Calculated properties

* CdGeN2 (space group P41212): HSE06, with r2SCAN's spin-orbit correction theoretical absorber band gap in the cell 2.17 eV
* AlBN2 (space group P2_1/c, monoclinic): DFT-r2SCAN ρ_calc 2.84 g cm⁻³, energy relative to competing phases 161 meV per atom, E_coh 6.18 eV atom⁻¹
* Fe3CoBe16Si4 (space group P-43m, cubic): DFT-r2SCAN largest site-resolved magnetic moment 0.40 Bohr magnetons, magnetization 0.06 T, absolute DOS spin polarization at EF 97 %, energy advantage of parallel spin alignment over the best alternative arrangement 16 meV per magnetic atom
* Ca4HfAs4 (space group C2/m, monoclinic): DFT-r2SCAN total magnetic moment per atom 0.00 μB per atom
* Cu3In3Ga2P2S6 (space group I-42m, tetragonal), light: 638, lifetime: 1, gap: HSE06, bands: semilocal: a photovoltaic cell's simulation (drift-diffusion, with HSE06's gap and AMSET on r2SCAN's bands) monochromatic cell efficiency η at 638 nm 48.0 %, open-circuit voltage under 638 nm laser illumination 1.18 V, Jsc/Pin (638 nm laser) 485 mA/W, FF under 638 nm laser irradiation 84 %
* Mg2(BO3)(OH) (space group Pnma): r2SCAN+rVV10 atomic volume 8.8 Å^3/atom
* NaTiHg (space group P2_1/m, monoclinic): DFT-r2SCAN largest site-resolved magnetic moment 0.72 Bohr magnetons, magnetization 0.00 T, absolute DOS spin polarization at EF 0.00 %
* Na6Li2Co5MnW6O28 (space group Cm, monoclinic): r2SCAN+U (remark: the magnetic order is undecided) total magnetic moment per atom 0.04 μB per atom
* Mg15Mo4O21 (space group P63/mcm): r2SCAN+U total magnetic moment per atom 0.00 μB per atom
* La12Cu5AlSi3S28 (space group P1, triclinic): HISS theoretical Eg (HISS) 3.16 eV
* FeRhGa2 (space group I4/mmm, tetragonal): DFT-r2SCAN total magnetic moment per atom 0.00 μB per atom
* marcasite-type manganese diantimonide: DFT-r2SCAN total magnetic moment per atom 0.00 μB per atom
* Ba2LaTaO6 (space group Fm-3m, cubic): DFT-r2SCAN ρ_calc 6.97 g cm⁻³, energy relative to competing phases 24 meV per atom, E_coh 6.65 eV atom⁻¹
* Ba6AuScAl2Ta2O18 (space group Immm, orthorhombic): DFT-r2SCAN bulk modulus B0 158 GPa
* CoZnB (space group C2/m, monoclinic): DFT-r2SCAN largest site-resolved magnetic moment 0.96 Bohr magnetons, magnetization 0.00 T, absolute DOS spin polarization at EF 0.00 %, energy advantage of parallel spin alignment over the best alternative arrangement -11 meV per magnetic atom
* Ni2Au (space group Fd-3m, cubic): DFT-r2SCAN theoretical Eg 0.00 eV
* K3LiSiO4 (space group P2_1/c, monoclinic): DFT-r2SCAN ρ_calc 2.63 g cm⁻³, energy relative to competing phases -14 meV per atom, E_coh 4.57 eV atom⁻¹
* B2 VRu (space group Pm-3m, cubic): DFT-r2SCAN largest site-resolved magnetic moment 0.93 Bohr magnetons, magnetization 0.35 T, absolute DOS spin polarization at EF 70 %, energy advantage of parallel spin alignment over the best alternative arrangement 43 meV per magnetic atom
* TaMnSi2 (space group Cmmm, orthorhombic): DFT-r2SCAN ρ_calc 9.09 g cm⁻³, energy relative to competing phases 16 meV per atom, E_coh 5.59 eV atom⁻¹, Fermi-level density of states 0.42 per eV per atom
* Ni2MoO6 (space group P1, triclinic): r2SCAN+U (remark: the magnetic order is undecided) total magnetic moment per atom 0.04 μB per atom
* SrLa (space group Pbcm): DFT-r2SCAN (remark: the magnetic order is undecided) total magnetic moment per atom 0.04 μB per atom
* TlGeTe (space group R-3m, rhombohedral): r2SCAN+rVV10 atomic volume 31.8 Å^3/atom
* Ca3Ti2O6 (space group C2/m): r2SCAN+U enthalpy of formation -3.13 eV atom⁻¹
* (21-30)-oriented TaNiB surface (space group P-62m, hexagonal), NSP calculation: DFT-r2SCAN surface energy 3.28 J m-2
* Zr6AlGe (space group Cm): DFT-r2SCAN atomic volume 21.1 Å^3/atom
* BaMg3O4 (space group Aem2, orthorhombic): DFT-r2SCAN ρ_calc 4.52 g cm⁻³, energy relative to competing phases 42 meV per atom, E_coh 5.19 eV atom⁻¹
* TiW7 (space group P4/mmm, tetragonal): DFT-r2SCAN shear modulus μ 134 GPa, Young's modulus E 347 GPa
* MoCuSi2 (space group Immm): DFT-r2SCAN largest site-resolved magnetic moment 0.31 Bohr magnetons, magnetization 0.00 T, absolute DOS spin polarization at EF 0.00 %, energy advantage of parallel spin alignment over the best alternative arrangement -47 meV per magnetic atom
* V2O5 (vanadia) (space group P2_1/c, monoclinic): DFT-HSE06 theoretical lowest direct bandgap 3.18 eV [observed: V2O5 (Pmmn): smallest direct gap = 2.3 eV (powder, diffuse reflectance)]
* CoMn2WO6 (space group R3, rhombohedral): r2SCAN+U bulk modulus B0 152 GPa
* Li4Hf2TiS6 (space group P21/m), double counting: fixed, bands: r2scan, kelvin: 600: r2SCAN+DMFT at 600 K with a fixed double counting, paramagnetic paramagnetic DMFT band gap 0.0 eV, m*/m_DFT from DMFT 1.48, DMFT-calculated electronic heat capacity coefficient per f.u. 16.7 mJ/(mol K²), largest screened local moment along one axis from paramagnetic DMFT 0.55 Bohr magnetons, largest instantaneous local magnetic moment along one axis from DMFT 1.58 Bohr magnetons
* TiReO4 (space group I4_1md, tetragonal): DFT-HSE06 average altermagnetic spin splitting (HSE06) 0.147 eV